DFT (PBEsol) predicts that AgLiCl₂ (space group P4/mmm) has a ΔHf of -1.13 eV atom⁻¹.
r²SCAN+D3(BJ) gives W4S3Se5 (space group P3m1) (-2% biaxial strain in the (0001) plane) a cell parameter a of 3.183 Å, a cell length c of 25.87 Å, a density of 8.973 g/cc, a mean nearest-neighbour distance of 2.467 Å, a minimum distance from S to its nearest neighbors of 2.401 Å and a distance from sulfur to the furthest atom in its first coordination sphere of 2.408 Å.
r²SCAN+rVV10 predicts that TaMoTe4 (space group P-6m2) (remark: doubtful: it includes the strain energy of another functional's geometry) has a ΔHf of -0.33 eV atom⁻¹.
GFN1-xTB (tight binding) predicts that Ga₃InAs₄ (space group Amm2) has an average volume per atom of 24.3 Å³/atom.
rVV10 gives Sn₂VTaS₆TeSe (space group P3m1) (+2.4% biaxial (0001) strain at constant perpendicular cell length) an average DOS within approximately ±0.4 eV of the Fermi level of 0.436 states/eV per atom, a near-EF spin polarization of 37.87 %, a maximum local spin moment of 1.212 Bohr magnetons, a strain energy of 11.53 meV atom⁻¹ and a half-trace of the in-plane stress tensor (compression negative) of 3.083 GPa.
MACE-MPA-0 (machine-learned potential) predicts that Hf5N5O2 (space group C2/m) has a ΔHf of -2.20 eV atom⁻¹.
DFT (r2SCAN) predicts that Al₄N₃P (space group P4̄3m) has a lowest zone-center optical phonon frequency (negative if imaginary) of 254.6 cm-1.
DFT (PBE) gives a 2D form of ReWS₂Se₂ (remark: doubtful) an E_vac − EF of 4.17 eV.
RPBE predicts that MnFePt2Ni4 (space group C2/m) (+1.5% uniaxial strain along [001]) has an average DOS within approximately ±0.2 eV of the Fermi level of 0.714 states/eV per atom, a near-EF spin polarization of -44.19 % and a maximum local spin moment of 3.488 Bohr magnetons.
SevenNet-0 (machine-learned potential) predicts that AlB2-type TiB₂ (space group P6/mmm) has a bulk modulus of 257 GPa. Experiment gives it a bulk modulus of 237 GPa.
hybrid DFT (HSE06) gives Au₂K₂I₃F₃ (space group Fmm2) a computed minimum direct band gap of 1.095 eV.
r²SCAN+D4 gives Se (space group P3121) (remark: doubtful: it relaxed to a cell whose proportions differ from the given one's by over 8%) an average volume per atom of 27.5 Å³/atom. In the lab, it shows a volume of 27.26 Å³/atom (diffraction).
hybrid DFT (HSE06) predicts that VPbO₃ (space group P4mm) has a net magnetization of 0.00 μB/atom.
PBE+U predicts that Mn₆YNaO₈ (space group R3) has an average volume per atom of 12.9 Å³/atom.
rev-vdW-DF2 predicts that Pb₃GeTe₄ (space group Cm) (at a pressure of 3 GPa) has a directional harmonic mean hole mass ⟨1/mh*⟩⁻¹ of 0.123 m_0.
SevenNet-l3i5 (machine-learned potential) gives Hf₄CuLiS₈ (space group F4̄3m) a G_VRH of 20.23 GPa, a Hill Young's modulus EH of 55.79 GPa, an elastic modulus C11 of 98.24 GPa, an elastic modulus C12 of 66.05 GPa and an elastic modulus C44 of 23.57 GPa.
PET-OMat-S (machine-learned potential) gives B2 LiAu an average volume per atom of 15.2 Å³/atom.
MACE-MPA-0 (machine-learned potential) gives tetragonal PbBaO₃ an energy difference ΔE with respect to the Imma phase of 1.50 meV atom⁻¹.
PET-OMat-S (machine-learned potential) gives a 2D form of Sb₂S₃ (isotropic in-plane strain of +0.8%) a strain energy of 0.589 meV atom⁻¹ and an average in-plane stress (tensile positive) of 0.321 N/m.
BLYP predicts that HfTi3 (space group P4/mmm) has an average volume per atom of 19.2 Å³/atom.
DFT (PBEsol) gives Ti7CrN8 (space group P-3m1) a density of 5.490 g/cc, a mean nearest-neighbour distance of 2.106 Å, a cell parameter a of 5.810 Å, a cell length c of 5.163 Å and an average of the 6 shortest interatomic distances from the Ti site of 2.120 Å.
DFT (PBEsol) predicts that Al₃GaAsSb₃ (space group Cm) ((100) biaxial strain, ε = +1%) has a distance from aluminum to the furthest atom in its first coordination sphere of 2.726 Å and a lattice strain perpendicular to the (100) planes of -0.537 %.
SevenNet-0 (machine-learned potential) gives NiLa₂SiO₆ (space group P4/mmm) a bulk modulus of 176 GPa.
rev-vdW-DF2 gives MgSn₅O₆ (space group P4mm) an average volume per atom of 17.9 Å³/atom.